DFT results

| Crystal | Space group | Case | Theory | Remark | Result | expt. |
|---|---|---|---|---|---|---|
| Cd6S3Se4Sn | #8 | +2% biaxial strain parallel to (001) | PBEsol | - | V/N 22.2 Å3/atom | - |
| LaN4Ni2 | #88 | - | PBEsol+DMFT | - | calculated band-gap energy 0.00 eV | - |
| BaLaO6Ti2 | #123 | - | SCAN | - | density of states within about 0.2 eV of the Fermi energy 0.273 states/eV per atom | - |
| BaCs2Pb2Te4 | #12 | +3.6% shear, axes [001] and [010] | LDA | - | me* 0.26 mₑ | - |
| tantalum digermanide (TaGe2) | #62 | - | r2SCAN-L | - | reflectivity at 589 nm 41.97 %; refractive index at a wavelength of 589 nm 4.025; extinction coefficient at 589 nm 1.579; refractive index at a wavelength of 193 nm 1.635; extinction coefficient at 193 nm 3.295 | - |
| TiMoS2Se2 | P3m1 | +3% uniaxial strain along [11-20] | LDA | - | V/N 18.9 Å3/atom | - |
| KMg4Sb3 | #166 | - | MS2 | - | V/N 30.4 Å3/atom | - |
| CaRuPb2O6 | R-3 | +4.5% uniaxial strain along [1-100], other dimensions held | r²SCAN | - | net magnetization 0.20 μ_B/atom | - |
| MoNb2O8W | #65 | - | PBEsol | doubtful | G_Hill 118.1 GPa; Young's modulus (Voigt–Reuss–Hill average) 308.6 GPa; Poisson's ratio (Voigt–Reuss–Hill average) 0.306; longitudinal wave speed cL in a polycrystal 7.626 km/s; transverse sound velocity vt of the polycrystalline aggregate 4.029 km/s; elastic-constant Debye temperature TD 597.7 K | - |
| ordered ZnSe0.2Te0.8 | #8 | - | mBJ | - | directionally averaged hole effective mass (harmonic mean) 0.350 mₑ | - |
| BaCdLaSrTe4 | #74 | Imma atomic arrangement with 100% mixed pairs | HSEsol | doubtful: it includes the strain energy of another functional's geometry | configurational energy (P2/m ordering taken as zero) 11.91 meV per atom | - |
| Ag2Al3FeGa3 | #189 | - | MS-B86bl | - | calculated band-gap energy 0.00 eV | - |
| Pd2RuSc4Zn | #166 | - | HSE06 | - | elastic stiffness constant C33 170.4 GPa; elastic stiffness constant C44 54.25 GPa; Poisson's ratio (Voigt–Reuss–Hill average) 0.301; longitudinal wave speed cL in a polycrystal 5.226 km/s; transverse sound velocity vt of the polycrystalline aggregate 2.786 km/s; elastic-constant Debye temperature TD 355.4 K | - |
| C4H5NO3 | #19 | - | MS1 | - | me* 9.13 mₑ | - |
| HgInPdPt | #47 | under an applied pressure of 8 GPa | r²SCAN | - | a 3.756 Å; b-axis length 4.211 Å; unit cell dimension c 4.251 Å; crystallographic density Dx 15.24 g/cm^3; average nearest-neighbour interatomic distance 2.821 Å; minimum first-shell coordination distance d_min of Pt 2.821 Å | - |
| Pb2Cd3SeTe4 | Immm | - | PBEsol | - | ΔHf -0.32 eV/atom | - |
| Au2Hg2Y2Zn | #2 | P-1 atomic arrangement with 75% mixed pairs | HSE06 | doubtful: it includes the strain energy of another functional's geometry | configurational energy (Cm ordering taken as zero) 0.122 meV per atom | - |
| F6NO2P | #12 | +1% biaxial strain parallel to (001) | r2SCAN+D3(BJ) | - | largest F–ligand distance in the first coordination shell 1.623 Å; ε⊥ (normal to the (001) plane) -0.647 % | - |
| CaSe3Sr2 | #63 | +3.38% shear, axes [001] and [010] | r²SCAN | - | calculated lowest direct bandgap 2.272 eV | - |
| FeLa2Rh4Sb3 | #115 | - | HSE03 | - | calculated band-gap energy 0.00 eV | - |
| AgCuGeHgSe4 | #5 | - | PET-OMat-S (machine-learned potential) | - | V/N 25.7 Å3/atom | - |
| Ca2Al3Ga5 | Amm2 | +2% biaxial strain in the (010) plane | optPBE-vdW | - | V/N 21.7 Å3/atom | - |
| CuLa2PdSi4 | #38 | - | HSE06 | doubtful: it includes the strain energy of another functional's geometry | ΔHf -0.82 eV/atom | - |
| MgTi2Pt9 | P4/mmm | - | EAM (force field) | - | G_Hill 46.08 GPa; Young's modulus (Voigt–Reuss–Hill average) 128.8 GPa; elastic stiffness constant C11 251.6 GPa; elastic stiffness constant C12 192.6 GPa; elastic stiffness constant C13 189.5 GPa; elastic stiffness constant C33 248.2 GPa | - |
| BaFeO6Sb | #149 | with the lattice vectors of BaRuSbO6 | AM05 | - | net magnetization 0.33 μ_B/atom | - |
| In3Bi3Se7S | R3m | +0.75% biaxial strain in the (11-20) plane | PBEsol | - | V/N 29.6 Å3/atom | - |
| Br4CsInK2 | #139 | under an applied pressure of 2 GPa | PBEsol | - | directionally averaged hole effective mass (harmonic mean) 0.346 mₑ | - |
| dimagnesium tricarbide (Mg2C3) | #58 | - | HSE06 | - | me* 0.44 mₑ | - |
| C10H6B2F4N4 | #12 | under an applied pressure of 2 GPa | r2SCAN+rVV10 | - | V/N 9.2 Å3/atom | C10H6B2F4N4 (C2/m) at ambient pressure: volume = 11.02 Å³/atom (295 K, diffraction) |
| TaMnNi5Rh | Pmmm | -0.8% uniaxial strain along [010] | PBEsol | - | net magnetization 0.51 μ_B/atom | - |
| As3SbSi2Zn2 | #5 | - | PBEsol | - | V/N 22.7 Å3/atom | - |
| Cl6CrMgRb | #149 | with the lattice vectors of RbMgCrBr6 | r²SCAN | - | net magnetization 0.33 μ_B/atom | - |